[PBE] Fe2CoNi in P4/mmm: cell parameter a = 2.905 Å, c = 5.458 Å
[PBE] PbAs2O6 in P-31m: C44 = 40.14 GPa, Poisson's ratio from the Hill-averaged bulk and shear moduli = 0.291, polycrystalline P-wave velocity = 5.416 km/s, vt (polycrystal) = 2.939 km/s, θD from the mean sound velocity = 412.6 K
[LDA] AlCo2Cu2 in Imm2, No. 44, (110) facet, 8.3 Å film: magnetic moment = 0.52 Bohr magnetons per atom
[PBE] cubic perovskite cesium cadmium fluoride, O substituting for F, 8.33% O: total magnetic moment per cell = 1 Bohr magnetons, maximum local spin moment = 0.920 Bohr magnetons
[PBEsol] FeGeNi4O8 in F-43m, No. 216 (remark: not the ground state; doubtful: it includes the strain energy of another functional's geometry): FeNi2O4–GeNi2O4 mixing energy (Fd-3m endmembers as reference) = 20.27 meV/atom
[PBE] B3 aluminum arsenide (remark: doubtful): V/N = 23.6 A^3/atom [measured: volume 22.67 Å³/atom (diffraction)]
[PBEsol] AsS2Sb2 in C2/m, No. 12, (110) facet, 14.7 Å film: valence band maximum below the vacuum level = 5.07 eV
[PBEsol] MnCoPdNi in Pmm2, (110) surface, 4.2 Å film: electron spin polarization in an energy window around EF = -62.81 %, maximum local spin moment = 3.702 Bohr magnetons